Calculations on ordered Hf$_{0.375}$Ti$_{0.625}$Si (Pmm2) with optB88-vdW yield a density of states within about 0.4 eV of the Fermi level of 0.528 states/eV per atom. With rigid-ion Morse (force field), we obtain for BaSrTi$_2$O$_6$ (BST 50/50) (Pm) (+1.6% (100) biaxial strain) (remark: doubtful) an energy relative to the unstrained cell of 4.277 meV/atom and a mean in-plane stress, positive in tension of 3.349 GPa. With PET-OMat-S (machine-learned potential), we obtain for ordered Zr$_{0.2}$Ti$_{0.8}$N (R$\bar{3}$m) (+1.6% (10$\bar{1}$0) biaxial strain) an energy relative to the unstrained cell of 7.678 meV/atom and a mean in-plane stress, positive in tension of 7.517 GPa. With DFT (PBEsol), we obtain for HfZrGe$_2$O$_8$ (I$\bar{4}$m2) a calculated smallest direct gap of 4.274 eV. With PBE0@PBE, we obtain for ordered Sn$_{0.5}$Si$_{0.5}$O$_2$ (P2) ([010] axis strained uniaxially by -1.5%) a calculated band gap of 4.7 eV. Calculations on ordered Sn$_{0.125}$Si$_{0.875}$C (P3m1) with MACE-MPA-0 (machine-learned potential) yield a lowest optical phonon at the zone centre (negative if imaginary) of 73.50 cm⁻¹. With DFT (PBEsol), we obtain for LiAsSe2 (C2/m) (started as C2/m) a volume of 21 Å³/atom. When LiAsSe2 (Cc) is measured, the volume is 21.74 Å³/atom (100 K, diffraction). Calculations on HfNbO4 (P4/mmm) with SCAN yield a density of states within about 0.2 eV of the Fermi level of 0.788 states/eV per atom. Calculations on Ba$_2$ScNbO$_6$ (P4/mmm) with r2SCAN meta-GGA (remark: doubtful) yield a mean electron mass of 0.47 m_e. Calculations on Na2KAlF6 (Fm-3m) (on the lattice of Na2KScF6) with DFT (PBEsol) yield a calculated band gap of 4.8 eV. Calculations on NbAg (Cmme) with SevenNet-l3i5 (machine-learned potential) yield an energy of formation of 0.1 eV/atom. Calculations on Sc$_2$InAlN$_4$ (Cmmm) with PET-OMat-S (machine-learned potential) yield a lowest optical phonon at the zone centre (negative if imaginary) of 125.3 cm⁻¹.